{"compound": "TaAu2", "space_group": "I4/mmm", "method": "DFT-LDA", "remark": "without LO-TO splitting", "top zone-centre optical mode [cm^-1]": 155}
{"compound": "CsInSe", "space_group": "C2/m", "method": "DFT (PBEsol)", "remark": "without LO-TO splitting", "top zone-centre optical mode [cm^-1]": 149}
{"compound": "ScO2 (scandium dioxide)", "space_group": "P-1", "method": "DFT (r2SCAN)", "remark": "without LO-TO splitting", "top zone-centre optical mode [cm^-1]": 1064}
{"compound": "B8 aluminum monophosphide", "system": "at 8 GPa", "method": "DFT (PBEsol)", "remark": "without LO-TO splitting", "top zone-centre optical mode [cm^-1]": 466}
{"compound": "AlN (aluminium nitride)", "system": "+1% uniaxial strain along [0001]", "method": "DFT (PBEsol)", "remark": "without LO-TO splitting", "top zone-centre optical mode [cm^-1]": 705, "experiment": "AlN (F-43m): highest zone-centre phonon = 646 cm⁻¹ (film, infrared spectroscopic ellipsometry)"}
{"compound": "Ni2CuSi", "space_group": "I4/mmm", "method": "PET-OMat-S (machine-learned potential)", "remark": "without LO-TO splitting", "top zone-centre optical mode [cm^-1]": 304}
{"compound": "Pd3NiSi2", "space_group": "P-4m2", "method": "PET-OMat-S (machine-learned potential)", "remark": "without LO-TO splitting", "top zone-centre optical mode [cm^-1]": 352}
{"compound": "Ga2S2Se", "space_group": "Cc", "system": "-2% biaxial strain in the (001) plane", "method": "DFT (r2SCAN)", "remark": "without LO-TO splitting", "top zone-centre optical mode [cm^-1]": 402}
{"compound": "Ca4SrO5", "space_group": "I4/m", "method": "rigid-ion Morse (force field)", "remark": "without LO-TO splitting", "top zone-centre optical mode [cm^-1]": 500}
{"compound": "RbBeP", "space_group": "P-6m2", "method": "DFT (PBEsol)", "remark": "without LO-TO splitting", "top zone-centre optical mode [cm^-1]": 596}
{"compound": "Cu3Au-type Pt3Sn", "system": "+1% biaxial strain in the (111) plane, other dimensions held", "method": "DFT (r2SCAN)", "remark": "without LO-TO splitting", "top zone-centre optical mode [cm^-1]": 162}
{"compound": "ZnSiSb2", "space_group": "I-42d", "system": "+1% biaxial strain in the (100) plane, other dimensions held", "method": "DFT (PBEsol)", "remark": "without LO-TO splitting", "top zone-centre optical mode [cm^-1]": 330}
{"compound": "AgAlSe2 (silver aluminium diselenide)", "space_group": "P3m1", "system": "+0.75% uniaxial strain along [1-100]", "method": "DFT (PBEsol)", "remark": "without LO-TO splitting", "top zone-centre optical mode [cm^-1]": 359}
{"compound": "RuPd3", "space_group": "Pm-3m", "method": "DFT (PBEsol)", "remark": "without LO-TO splitting", "top zone-centre optical mode [cm^-1]": 227}
{"compound": "TlAlSSe", "space_group": "Pm", "method": "vdW-DF2", "remark": "without LO-TO splitting", "top zone-centre optical mode [cm^-1]": 374}
{"compound": "VMo2Mn", "space_group": "F-43m", "method": "DFT (r2SCAN)", "remark": "without LO-TO splitting", "top zone-centre optical mode [cm^-1]": 262}